Computed values

Sc4PAs3 (Cmmm), -3% uniaxial strain along [010] | PET-OMat-S (machine-learned potential) (remark: without LO-TO splitting) | top optical phonon: 326 cm⁻¹
monoclinic Pb₃BeS₄ (#12) | PBEsol | calculated smallest direct gap: 1.428 eV
rhombohedral ordered BeMgSe₁.₅Te₀.₅ (#160) | r2SCAN | hole mass (harmonic mean over directions): 0.432 m_e
8H-SiC (#186) | PBEsol (remark: without LO-TO splitting) | top optical phonon: 943 cm⁻¹ [observed: SiC (3-layer polytype, F-43m): highest zone-centre phonon 795 cm⁻¹ (Raman)]
tetragonal Ir₂NiTa (#119) | MACE-MPA-0 (machine-learned potential) | elastic constant C44: 175.0 GPa | Poisson's ratio (Hill average): 0.302 | longitudinal speed of sound in a polycrystal: 5.218 km/s | transverse speed of sound in a polycrystal: 2.776 km/s | elastic Debye temperature: 380.1 K
GaAl3SeTe5 (Pm) | HSE06 | calculated smallest direct gap: 1.129 eV
trigonal AlAgS₂ (#156), -2.4% equibiaxial strain in (112̄0), other strain components zero | HSE06 | calculated band gap: 2.8 eV [observed: unstrained AlAgS2 (chalcopyrite, I-42d): band gap 3.13 eV]
tetragonal GaInZnTe₄ (#82) | BEEF-vdW | lowest optical phonon at the zone centre (negative if imaginary): 47.68 cm⁻¹